At the DFT-PBE level, CeO₃Sr(112̄0) surface in P3m1 (5.8 Å film) shows an E_vac − E_VBM of 4.2 eV.
According to DFT-r2SCAN, AlAs₃BIn(100) surface in Imm2 (7.6 Å film) has a CBM depth below vacuum of 4.4 eV.
At the PBE0 level, CdS₃Zn₂ in Cmc2₁ shows a calculated Eg of 3.5 eV.
According to MACE-MPA-0 (machine-learned potential), TiRuO3 in R3c has a mean atomic volume of 10 A^3/atom.
According to DFT-r2SCAN, the Au_Pt defect in C₂K₂Pt in P3̄m1 (1 in 6) has a unit-cell parameter a of 5.143 Å, a length of lattice vector c of 5.213 Å, a doped-site bond distance d_avg, averaged over the 2 nearest neighbours of 1.985 Å and a volume change per atom of 0.662 %.
According to DFT-PBEsol, the Nb_Ta defect (site 1 of 2) in C₅Ta₃Ti₂ in C2/m (11.1% Nb) has a density of states N(E) averaged over approximately EF ± 0.4 eV of 0.298 states/eV per atom.
According to DFT (LDA), a sheet of SnMoS4 in Cm (2 layers) has a density of states N(E) averaged over approximately EF ± 0.2 eV of 0.347 states/eV per atom.
According to PW91, Hf substituting for Y (site 2 of 3) in Y3ScO6 in R3 (1 in 9) (remark: doubtful) has a M_tot per cell of 1 μ_B and a largest local magnetic moment (spin contribution) of 0.294 μ_B.
According to rev-vdW-DF2+U, the neutral Hf_Zr defect in HfMo₂Si₂Zr in Pmc2₁ (24-atom cell) has a density of states N(E) averaged over approximately EF ± 0.4 eV of 0.412 states/eV per atom.
According to DFT-r2SCAN, a freestanding sheet of Ga₄S₂SeTe (remark: doubtful) has an E_vac − E_VBM of 5.8 eV.
At the PBE+D3(BJ) level, a sheet of B2S2Te in P-3m1 (1 layer) shows a mean NN distance of 2.050 Å, a distance between the outermost atomic planes of 6.471 Å and a unit-cell parameter a of 3.103 Å.
At the DFT (LDA) level, a freestanding sheet of Bi₂GeTe₄ (remark: doubtful) shows a CBM depth below vacuum of 5.0 eV.
According to PET-OMat-S (machine-learned potential), ordered Hf₀.₅Ti₀.₅B in Pmn2₁ has a wavenumber of the lowest-lying optical phonon at the Brillouin zone centre (negative if imaginary) of 138.8 cm⁻¹.
At the revTPSS level, ClCsI₂Sn in P4/mmm shows a conduction-band effective mass of 0.09 m_e.
At the r2SCAN+D3(BJ) level, a neutral Sb-on-Te antisite (site 9 of 9) in BiSb5Te9 in P1 (30-atom cell) shows an average outward relaxation of the first-neighbor shell around the defect of -0.080 Å and a maximum host-atom displacement of 0.134 Å.
According to DFT-r2SCAN, the Al_Ga defect (next to 4 Sb) in AsGa₂In₂Sb₃ in P1 (1 in 8) has a substitution energy of -0.1 eV.
At the PET-OMat-S+D3(BJ) (machine-learned potential) level, the neutral V_Ga defect in AlGaO₃ in R3c (40-atom cell, from the pure elements) shows an energy of formation of 8.9 eV.
According to DFT-PBE, CoIrNiSi₆(100) surface in Imm2 (3.8 Å film) (remark: doubtful: it includes the strain energy of another functional's geometry) has a surface energy σ of 1.5 J/m2.
According to mBJ, the neutral V_As defect (site 3 of 3) in AlAs₂B in I2₁2₁2₁ (32-atom cell) has a M_tot per cell of 1 μ_B and a largest local magnetic moment (spin contribution) of 0.172 μ_B.
According to RPBE, fluorite-type CoSi₂ has a density of states N(E) averaged over approximately EF ± 0.2 eV of 0.339 states/eV per atom and an average vF of 7.493 10⁵ m/s.
At the DFT-PBEsol level, BeCGeTe in I2₁2₁2₁ (under +3% of biaxial strain in the (010) plane (on the ordered crystal's own axes)) shows a unit-cell parameter a of 4.794 Å, a b of 5.055 Å and a length of lattice vector c of 11.21 Å.
At the DFT-r2SCAN level, a neutral Sb-on-In antisite (next to 1 As and 3 Sb) in In2AsSb in P3m1 (36-atom cell, from the pure elements) (remark: doubtful) shows an energy of formation of 1.7 eV.
According to DFT-r2SCAN, C₁₀Ge₇SiSn₂ in C2 has a mean separation ⟨d⟩ between silicon and its 4 closest neighbors of 1.916 Å and a mean separation ⟨d⟩ between germanium and its 4 closest neighbors of 1.993 Å.
According to DFT-PBEsol, cubic BP(110) surface (12.8 Å film) has a CBM depth below vacuum of 5.2 eV.
According to PET-MAD-S 1.6 (machine-learned potential), Ir has a mean atomic volume of 14 A^3/atom. In experiments on it, the volume is 14.15 Å³/atom (diffraction).
At the DFT-PBEsol level, the neutral V_Al defect in AlZr₂ in I4/mcm (24-atom cell, Al-rich) (remark: doubtful: it includes the strain energy of another functional's geometry) shows an energy of formation of 2.4 eV.
At the HSE06@PBE level, C substituting for N (site 1 of 3) in BaSi6N8 in Imm2 (6.25% C) shows a calculated largest energy gap near the Fermi level of 2.619 eV, a calculated energy gap between occupied and unoccupied states of 1.522 eV, a M_tot per cell of 1 μ_B and a largest local magnetic moment (spin contribution) of 0.179 μ_B.
At the DFT-PBEsol level, Cl₆CsMg₂Tl in P6̄m2 shows a hole effective mass mh* harmonically averaged over directions of 1.652 m_e.
According to DFT-r2SCAN, In₃P₂Sb in P3m1 has a unit-cell parameter a of 4.325 Å and a length of lattice vector c of 10.65 Å.
According to r2SCAN+D3(BJ), the neutral V_S defect in ordered GaSe₀.₇₅S₀.₂₅ in P3m1 (32-atom cell, from the pure elements) (remark: doubtful: it includes the strain energy of another functional's geometry) has an energy of formation of 3.7 eV.
At the revPBE level, CoNiSi₄(101) surface in P4/mmm (12.3 Å film) shows a density of states N(E) averaged over approximately EF ± 0.2 eV of 0.256 states/eV per atom.
At the LAK level, CuAu-ordered Al₀.₅In₀.₅As shows a mean atomic volume of 26 A^3/atom.